Simulation summary

Task: estimate the PET-MAD-S 1.6 (machine-learned potential) result for Fr₄HgP₂ in C2/m, #12.
Answer: volume 45 Å³/atom

Task: estimate the DFT (r2SCAN) result for Ca₃Cu₃Ga₆Sn₂Si in C2, #5.
Answer: volume 20 Å³/atom

Task: estimate the MACE-MPA-0 (machine-learned potential) result for FeCr₂Se₄ in C2/m, #12.
Answer: volume 19 Å³/atom

Q: What does DFT (r2SCAN) give for InAg6Ga in P4/mmm?
A: The volume is 18 Å³/atom.

Task: estimate the r2SCAN+rVV10 result for Te₂O₃F₂ in P1̄, #2.
Answer: volume 14 Å³/atom

Q: What does DFT (r2SCAN) give for MgLaCuAsP in Cm, #8?
A: The volume is 21 Å³/atom.

Q: What does EAM (force field) give for PdAu₈ in I4/mmm, #139?
A: The volume is 17 Å³/atom.

Task: estimate the PET-OMat-S (machine-learned potential) result for half-Heusler ZrRuSb.
Answer: volume 21 Å³/atom

Task: estimate the DFT (r2SCAN) result for Mg₃Lu₃Ir₂Au in P6̄2m, #189.
Answer: volume 20 Å³/atom

Q: What does r2SCAN+D3(BJ)-ATM give for BaRh₂In in P6₃/mmc, #194?
A: The volume is 26 Å³/atom.

Q: What does DFT (r2SCAN) give for MgNi₅Te₆ in P3̄1m, #162?
A: The volume is 20 Å³/atom.

Q: What does DFT (PBEsol) give for Pd₃Ag₂Hg₂ in C2/c, #15?
A: The volume is 17 Å³/atom.

Task: estimate the DFT (PBEsol) result for TaMo₆ in I4/mmm, #139.
Answer: volume 16 Å³/atom

Q: What does hybrid DFT (HSE06) give for ordered Cd₀.₄Zn₀.₆S₀.₈Se₀.₂ in Imm2, #44?
A: The volume is 23 Å³/atom.

Task: estimate the DFT (r2SCAN) result for Si₄C in R3̄m, #166.
Answer: volume 16 Å³/atom

Task: estimate the DFT (PBEsol) result for Y4BiTe3 in I4/mmm.
Answer: volume 29 Å³/atom

Q: What does hybrid DFT (HSE06) give for Zr₆In₄AlGa in I4/mmm, #139?
A: The volume is 21 Å³/atom.

Task: estimate the DFT (r2SCAN) result for MgCu₂In in Fm3̄m, #225.
Answer: volume 16 Å³/atom

Task: estimate the DFT (r2SCAN) result for NbMo5 in C2/m.
Answer: volume 16 Å³/atom

Task: estimate the DFT (r2SCAN) result for Zr2NiZn3 in P63/mmc.
Answer: volume 16 Å³/atom

Task: estimate the hybrid DFT (HSE06) result for ordered Ba₀.₇₅Ca₀.₂₅S in Cmmm, #65.
Answer: volume 30 Å³/atom

Task: estimate the DFT (r2SCAN) result for BaPd₂Ge in P6₃/mmc, #194.
Answer: volume 24 Å³/atom

Q: What does PET-OMAD-S (machine-learned potential) give for CuAuAgIn₂Sn in Pmm2, #25?
A: The volume is 21 Å³/atom.

Q: What does DFT (r2SCAN) give for ordered TiSi₀.₅Ge₁.₅ in Pm, #6?
A: The volume is 16 Å³/atom.

Task: estimate the MACE-MPA-0 (machine-learned potential) result for Pb₅Sn₂Se₇ in C2/m, #12.
Answer: volume 29 Å³/atom

Q: What does hybrid DFT (HSE06) give for FeSeS in P21/c?
A: The volume is 15 Å³/atom.

Task: estimate the r2SCAN+SOC result for La₂Ir₂Ga₃ in C2/m, #12.
Answer: volume 21 Å³/atom

Q: What does MACE-MPA-0 (machine-learned potential) give for FeCo₃Ni₈ in P3̄1m, #162?
A: The volume is 11 Å³/atom.

Task: estimate the hybrid DFT (HSE06) result for Cs2CuAs in Cmcm.
Answer: volume 35 Å³/atom

Task: estimate the PET-OMAD-S (machine-learned potential) result for Zr₄AsN₃ in Pm3̄m, #221.
Answer: volume 14 Å³/atom

Task: estimate the DFT (r2SCAN) result for ordered HfZrMo₀.₅W₀.₅Ir in P4̄m2, #115.
Answer: volume 18 Å³/atom

Q: What does DFT (r2SCAN) give for MgPdF₆ in R3̄, #148?
A: The volume is 12 Å³/atom.
Measurements on it find a volume of 12.06 Å³/atom (diffraction).